Calculations on Cu2GeSb2 (I-42d) with revTPSS yield a density of states within about 0.2 eV of the Fermi level of 0.133 states/eV per atom.

With OFR2, we obtain for V2CSb (P63/mmc) (lattice fixed to that of Ti2CSb) a density of states within about 0.2 eV of the Fermi level of 0.923 states/eV per atom.

With r2SCAN, we obtain for Mn3Co4Ga (P4/mmm) a largest spin moment on one atom of 3.113 μB.

With PBEsol, we obtain for Mg3Cd2Zn3S8 (Cm) (at 12 GPa) a lattice constant a of 25.77 Å, a lattice constant b of 3.743 Å, a lattice constant c of 6.517 Å, a density of 4.096 g/cm³, a mean distance to the nearest neighbour of 2.279 Å and a mean distance from the S site to its 4 nearest neighbours of 2.315 Å.

Calculations on MnPd5As (P4/mmm) (spins parallel) with SCAN+rVV10 yield a magnetic moment of 0.64 μB per atom.

With PBEsol, we obtain for Bi2Se3 (R-3m) a volume of 26.5 Å³ per atom. In experiments on Bi2Se3 (R-3m), the volume is 28.38 Å³/atom (diffraction).

With PBEsol, we obtain for TiWN (P4/nmm) a formation energy of -1.13 eV per atom.

With PBEsol, we obtain for Cu6Sn (R-3m) a volume of 12.9 Å³ per atom.

Calculations on BaAl2Ga2O7 (P63/m) (external pressure of 1.5 GPa) with PET-OMAD-S (machine-learned potential) yield a volume of 12.1 Å³ per atom.

Calculations on MoSe2 (P-6m2) (at 0.5 GPa) with GFN1-xTB (tight binding) (remark: doubtful: it relaxed to a cell whose proportions differ from the given one's by over 8%) yield a computed band gap of 1.01 eV. When MoSe2 (P-6m2) is measured, the optical gap is 1.57 eV (film, 1 layer, 300 K, micro-photoluminescence).

With PBEsol, we obtain for rock-salt KBr (remark: without LO-TO splitting) a highest zone-center phonon of 112 cm⁻¹. Experiment gives KBr (Fm-3m) a highest zone-centre phonon of 115 cm⁻¹ (film, far-infrared transmission).

With HSE06, we obtain for SnBrI (Pnma) a computed band gap of 3.05 eV.